Calculated properties

According to DFT-LDA, tetragonal Sr5Ag (P4/mmm, tetragonal) (biaxially strained by -1% in the (100) plane) has an atomic volume of 38.8 A^3/atom.
According to HSE, orthorhombic Bi2O2S (Pnnm, orthorhombic) (under 1.5 GPa) (remark: doubtful: the cell's symmetry or starting geometry may have kept it from a lower structure) has an atomic volume of 17.2 A^3/atom.
At the r²SCAN level, tetragonal Pb4SbAsBr2 (I-4m2, tetragonal) shows an atomic volume of 32.9 A^3/atom.
At the PET-OMat-S (machine-learned potential) level, monoclinic Ta3Nb2VAs3P3 (C2, monoclinic) shows an atomic volume of 16.5 A^3/atom.
According to GGA-PBEsol, rhombohedral Ca2Ni6SnC (R-3m, rhombohedral) (biaxially strained by -1.2% in the (0001) plane) has an atomic volume of 14.5 A^3/atom.
According to MACE-MPA-0 (machine-learned potential), orthorhombic TaNi3AlGa (Pmm2, orthorhombic) has an atomic volume of 12.9 A^3/atom.
At the r²SCAN level, trigonal AgGaO2 (P3m1, trigonal) shows an atomic volume of 11.5 A^3/atom. As measured, AgGaO2 (Pna21) has a volume of 13.59 Å³/atom (293 K, diffraction).
At the GGA-PBEsol level, monoclinic PbGeGa2F10 (C2, monoclinic) shows an atomic volume of 14.8 A^3/atom.